{"formula": "ZrSiO4", "sg": "I41/amd", "xc": "DFT (r2SCAN)", "remark": "without LO-TO splitting", "highest optical phonon frequency at Γ [cm^-1]": 1012, "lab value": "highest zone-centre phonon 1008 cm⁻¹ (zircon, tetragonal, Raman spectroscopy)"}
{"formula": "trigonal Ge1 Si1", "sg": "P3m1, #156", "xc": "DFT-LDA", "remark": "without LO-TO splitting", "highest optical phonon frequency at Γ [cm^-1]": 489, "lab value": "Si0.5Ge0.5 (diamond-type random alloy, Fd-3m): highest zone-centre phonon 490 cm⁻¹ (film, 300 K, Raman scattering)"}
{"formula": "trigonal B1 In1 N2", "sg": "P3m1, #156", "xc": "DFT (r2SCAN)", "remark": "without LO-TO splitting", "highest optical phonon frequency at Γ [cm^-1]": 1148}
{"formula": "tetragonal Hf2 Nb1 O8 Zr1", "sg": "P4̄m2, #115", "xc": "SevenNet-l3i5 (machine-learned potential)", "remark": "without LO-TO splitting", "highest optical phonon frequency at Γ [cm^-1]": 645}
{"formula": "rhombohedral Pb1 Te2 Zn1", "sg": "R3̄m, #166", "xc": "PET-OMAD-S (machine-learned potential)", "remark": "without LO-TO splitting", "highest optical phonon frequency at Γ [cm^-1]": 119}
{"formula": "rhombohedral Li2 O6 Sb1 Ta1", "sg": "R3, #146", "case": "at 12 GPa", "xc": "DFT (PBE)", "remark": "without LO-TO splitting", "highest optical phonon frequency at Γ [cm^-1]": 871}
{"formula": "rhombohedral Li4 Ni1 O8 Ru3", "sg": "R3̄m, #166", "xc": "PET-OMat-S (machine-learned potential)", "remark": "without LO-TO splitting", "highest optical phonon frequency at Γ [cm^-1]": 546}
{"formula": "rock salt rubidium bromide", "case": "(110) biaxial strain, ε = +1.5%", "xc": "DFT (PBEsol)", "remark": "without LO-TO splitting", "highest optical phonon frequency at Γ [cm^-1]": 89, "lab value": "RbBr (Fm-3m): highest zone-centre phonon 88 cm⁻¹ (film, far-infrared transmission)"}
{"formula": "rhombohedral In2 P1 Sb1", "sg": "R3m, #160", "case": "at 8 GPa", "xc": "DFT (r2SCAN)", "remark": "without LO-TO splitting", "highest optical phonon frequency at Γ [cm^-1]": 340}
{"formula": "half-Heusler yttrium platinum antimonide", "case": "(001) biaxial strain, ε = -1%", "xc": "PET-OMat-S (machine-learned potential)", "remark": "without LO-TO splitting", "highest optical phonon frequency at Γ [cm^-1]": 182}
{"formula": "B2 MgAg", "xc": "DFT (r2SCAN)", "remark": "without LO-TO splitting", "highest optical phonon frequency at Γ [cm^-1]": 206}
{"formula": "MnPtNiGa", "sg": "F-43m", "xc": "MACE-MPA-0 (machine-learned potential)", "remark": "without LO-TO splitting", "highest optical phonon frequency at Γ [cm^-1]": 207}
{"formula": "pyrite iron disulphide", "sg": "Pa3̄, #205", "xc": "DFT (PBEsol)", "remark": "without LO-TO splitting", "highest optical phonon frequency at Γ [cm^-1]": 441, "lab value": "highest zone-centre phonon 430 cm⁻¹ (pyrite, cubic, single crystal, 300 K, micro-Raman)"}
{"formula": "rhombohedral As2 B1 Ga1", "sg": "R3m, #160", "xc": "PET-MAD-S 1.6 (machine-learned potential)", "remark": "without LO-TO splitting", "highest optical phonon frequency at Γ [cm^-1]": 634}
{"formula": "rhombohedral Ba1 S2 Sn1", "sg": "R3̄m, #166", "xc": "DFT-LDA", "remark": "without LO-TO splitting", "highest optical phonon frequency at Γ [cm^-1]": 236}
{"formula": "orthorhombic Mo1 Nb1 O4", "sg": "Pmn2₁, #31", "xc": "PET-MAD-S 1.6 (machine-learned potential)", "remark": "without LO-TO splitting", "highest optical phonon frequency at Γ [cm^-1]": 686}
{"formula": "Hf1 S1 Se1", "case": "2D slab, +3.2% uniaxial strain along the shortest lattice vector, other dimensions fixed", "xc": "DFT (PBEsol)", "remark": "without LO-TO splitting", "highest optical phonon frequency at Γ [cm^-1]": 300}
{"formula": "orthorhombic Cd1 Se1 Te1 Zn1", "sg": "Pmm2, #25", "case": "(100) biaxial strain, ε = -0.8%", "xc": "DFT (PBE)", "remark": "without LO-TO splitting", "highest optical phonon frequency at Γ [cm^-1]": 177}
{"formula": "Ta2NbN3", "sg": "P-6", "xc": "PET-MAD-S 1.6 (machine-learned potential)", "remark": "without LO-TO splitting", "highest optical phonon frequency at Γ [cm^-1]": 689}
{"formula": "LiCoOSe", "sg": "R3m", "xc": "DFT (PBEsol)", "remark": "without LO-TO splitting", "highest optical phonon frequency at Γ [cm^-1]": 400}
{"formula": "monoclinic Co1 Ni1 S4 Sn1", "sg": "Cm, #8", "xc": "MACE-MPA-0 (machine-learned potential)", "remark": "without LO-TO splitting", "highest optical phonon frequency at Γ [cm^-1]": 370}
{"formula": "orthorhombic Co1 Fe1 Ni1", "sg": "Imm2, #44", "xc": "EAM (force field)", "remark": "without LO-TO splitting", "highest optical phonon frequency at Γ [cm^-1]": 265}
{"formula": "tetragonal Cd1 S2 Sn1", "sg": "P4/mmm, #123", "case": "uniaxial strain ε = +3% along [100]", "xc": "DFT (r2SCAN)", "remark": "without LO-TO splitting", "highest optical phonon frequency at Γ [cm^-1]": 194}
{"formula": "trigonal Se1 Te1 Zn2", "sg": "P3m1, #156", "case": "at 2 GPa", "xc": "PW91", "remark": "without LO-TO splitting", "highest optical phonon frequency at Γ [cm^-1]": 236}
{"formula": "L12 Pd3Sn", "sg": "Pm-3m", "xc": "DFT (PBEsol)", "remark": "without LO-TO splitting", "highest optical phonon frequency at Γ [cm^-1]": 201}
{"formula": "hexagonal lead monotelluride", "sg": "P6₃/mmc, #194", "case": "(0001) biaxial strain, ε = -3%", "xc": "GFN1-xTB (tight binding)", "remark": "without LO-TO splitting", "highest optical phonon frequency at Γ [cm^-1]": 167, "lab value": "unstrained PbTe (rocksalt, Fm-3m): highest zone-centre phonon 31.46 cm⁻¹ (296 K, inelastic neutron scattering)"}
{"formula": "cubic Be1 Ni1", "sg": "Pm3̄m, #221", "xc": "revTPSS", "remark": "without LO-TO splitting", "highest optical phonon frequency at Γ [cm^-1]": 517}
{"formula": "2H-ScCuO₂", "case": "(101̄0) biaxial strain, ε = +1.2%", "xc": "DFT (PBEsol)", "remark": "without LO-TO splitting", "highest optical phonon frequency at Γ [cm^-1]": 714}
{"formula": "zinc blende aluminum monophosphide", "sg": "F4̄3m, #216", "case": "uniaxial strain ∥ [110]: -4.5%, transverse dimensions constant", "xc": "GFN1-xTB (tight binding)", "remark": "without LO-TO splitting", "highest optical phonon frequency at Γ [cm^-1]": 408, "lab value": "unstrained AlP (F-43m): zone-centre TO phonon 54.3 meV"}
{"formula": "monoclinic Cd4 S1 Se1 Te2", "sg": "Pm, #6", "case": "at 2 GPa", "xc": "DFT (PBEsol)", "remark": "without LO-TO splitting", "highest optical phonon frequency at Γ [cm^-1]": 274}
{"formula": "tetragonal Ba2 O6 Sn1 Zr1", "sg": "P4/mmm, #123", "xc": "rigid-ion Morse (force field)", "remark": "without LO-TO splitting", "highest optical phonon frequency at Γ [cm^-1]": 846}
{"formula": "cubic Al2 Co1 Cu1", "sg": "Fm3̄m, #225", "case": "with the lattice vectors of IrCoAl₂", "xc": "DFT (r2SCAN)", "remark": "doubtful; without LO-TO splitting", "highest optical phonon frequency at Γ [cm^-1]": 318}